With r²SCAN+D3(BJ), we obtain for C30H12O4 (P-1, #2) (at 2 GPa) a V/N of 9 Å³ per atom. Experiment gives C30H12O4 (P-1) at ambient pressure a volume of 9.88 Å³/atom (298 K, diffraction).

With HSE06, we obtain for MgHg3SeSTe2 (Cm, #8) (remark: doubtful: two programs disagree under PBEsol) a V/N of 31 Å³ per atom.

Calculations on C12H6Se6 (C2/c, #15) (at 4 GPa) with BEEF-vdW yield a calculated electronic band gap of 0.6 eV.

Calculations on V2Ga intermetallic (Cmcm, #63) with PBEsol (remark: doubtful: the cells may differ in a second way, such as a distortion that only some of them made, so their differences needn't come from the stated change) yield a 589 nm reflectivity of 58.96 %, a refractive index n (λ = 589 nm) of 3.971, a refractive index n (λ = 193 nm) of 1.665 and an extinction coefficient k at 193 nm of 2.602.

Calculations on LaFe (Cmcm) with rSCAN yield a net magnetic moment μ of 0.8 Bohr magnetons per atom.

Calculations on B2 NiTi (at 4 GPa) with PET-MAD-S 1.6 (machine-learned potential) yield a V/N of 13 Å³ per atom. As measured, NiTi (P21/m) at ambient pressure has a volume of 13.69 Å³/atom (diffraction).

With PBEsol+DMFT, we obtain for VMnFeGa intermetallic (F-43m, #216) a maximum PM-phase persistent d-shell moment of 0.685 μ_B, a largest instantaneous d-shell magnetic moment of 2.037 μ_B and a quasiparticle mass enhancement 1/Z of 1.623.

Calculations on FeNiAl2 intermetallic (P4/mmm, #123) with GAM yield a ΔHf of -0.4 eV/atom. Measurements on AlFe0.5Ni0.5 (alloy, Pm-3m) find a formation enthalpy of -89 kJ/mol, or -0.4612 eV/atom (high-temperature direct synthesis calorimetry).

With N12, we obtain for MnFeSn (Pnma) a density of electronic states g(E) within roughly 0.4 eV on either side of the Fermi level of 0.852 states/eV per atom, a spin polarization around the Fermi energy of -38.10 % and a largest on-site spin moment of 2.637 μ_B.

Calculations on Ti2Ta3V3 intermetallic (Immm, #71) with SevenNet-0 (machine-learned potential) yield a V/N of 16 Å³ per atom.

With rigid-ion Morse (force field), we obtain for SrNi3O4 (strontium nickel oxide) (Pm-3n, #223) a minimum optical phonon frequency ω_min at the Γ point (imaginary modes negative) of 101.6 1/cm.

With r²SCAN0, we obtain for C8H6BrN3O2 (P-1, #2) (at 4 GPa) a calculated direct gap Eg,dir of 4.696 eV.

With r2SCAN, we obtain for Ba2EuSb2 (barium europium antimonide) (P-3m1, #164) (remark: doubtful: so small a gap may close between the k-points) a calculated electronic band gap of 0.1 eV.

With rev-vdW-DF2, we obtain for Sn5S2Se4Te4 (P3m1, #156) a lattice constant a of 3.916 Å, a unit cell dimension c of 31.20 Å, a ρ of 5.946 g cm⁻³ and an average nearest-neighbor distance of 2.804 Å.

Calculations on KHCl2 (R-3m) with DD-PBE0 yield a calculated electronic band gap of 9.1 eV.

With r2SCAN, we obtain for ScSCl (Pmmn, #59) (remark: doubtful: it includes the strain energy of another functional's geometry) a ΔHf of -2.3 eV/atom.

Calculations on HfTiNbSn intermetallic (P4mm, #99) with HISS yield a calculated electronic band gap of 0.0 eV.

Calculations on ZrPt6Cu intermetallic (P4/mmm, #123) with PBEsol yield a density of electronic states g(E) within roughly 0.2 eV on either side of the Fermi level of 0.852 states/eV per atom.

Calculations on Sc3RhCo2 intermetallic (I4/mmm, #139) (I4/mmm order with 67% unlike pairs) with r2SCAN yield a net magnetic moment μ of 0.1 Bohr magnetons per atom.

Calculations on CuGaCl4 (copper gallium chloride) (P-1, #2) with SevenNet-0+D3(BJ) (machine-learned potential) yield a K0 of 16 GPa.

Calculations on C6H5I2N (P212121) (+1% biaxial strain in the (010) plane) with r²SCAN+D3(BJ) yield a lattice constant a of 4.433 Å, a unit-cell edge length b of 10.73 Å, a unit cell dimension c of 17.10 Å, a ρ of 2.816 g cm⁻³, an average nearest-neighbor distance of 1.279 Å and a minimum first-shell coordination distance d_min of H of 1.012 Å. As measured, C6H5I2N (P212121) has a = 4.387, b = 10.963, c = 16.978 Å (200 K, diffraction, on the paper's own axes).

With r2SCAN, we obtain for HgIn2O4 (mercury indium oxide) (Fd-3m, #227) a calculated direct gap Eg,dir of 0.737 eV.

Calculations on PuMg2 intermetallic (Fd-3m, #227) with LDA (VWN) yield a density of electronic states g(E) within roughly 0.2 eV on either side of the Fermi level of 2.325 states/eV per atom, a spin polarization around the Fermi energy of 58.85 % and a largest on-site spin moment of 5.223 μ_B.

With PBEsol+DMFT, we obtain for LaNi2Ge2 (lanthanum nickel germanide) (I4/mmm, #139) a calculated electronic band gap of 0.0 eV. In the lab, it shows a band gap of 0 eV (a metal, no gap).

Calculations on AgSnSb (silver tin antimonide) (P3m1, #156) with LDA yield a density of electronic states g(E) within roughly 0.2 eV on either side of the Fermi level of 0.473 states/eV per atom and an average Fermi velocity of 9.949 10⁵ m/s.

With PBEsol, we obtain for HfZrSn2S8 (hafnium zirconium tin sulfide) (C2/m, #12) (-1.2% biaxial strain in the (001) plane) a strain energy per atom of 2.279 meV/atom and a ⟨σ∥⟩ (tension positive) of -1.231 GPa.

Calculations on a free-standing 2D crystal of HfSn2S6 (hafnium tin sulfide) (+2.4% biaxial strain in its plane) with r2SCAN yield an average electron effective mass of 1.08 m0.

With non-SCC DFTB+LJ (tight binding), we obtain for phenanthrene (C14H10) (at 1 GPa) a calculated direct gap Eg,dir of 3.449 eV.

With SCAN, we obtain for Sc2PdSb3 (scandium palladium antimonide) (P-4m2, #115) (remark: doubtful) a density of electronic states g(E) within roughly 0.2 eV on either side of the Fermi level of 0.601 states/eV per atom.

Calculations on CaHfNb2O8 (calcium hafnium niobium oxide) (I-4m2, #119) with DD-r²SCANH yield a calculated direct gap Eg,dir of 5.928 eV and a median optical excitation energy of 10.67 eV.

With PBEsol, we obtain for MnCo2Pd8 intermetallic (C2/m, #12) an average nearest-neighbor distance at the 12-coordinate Pd site of 2.703 Å.

Calculations on YZnAsO (P4/nmm, #129) with PBEsol yield a ΔHf of -1.9 eV/atom.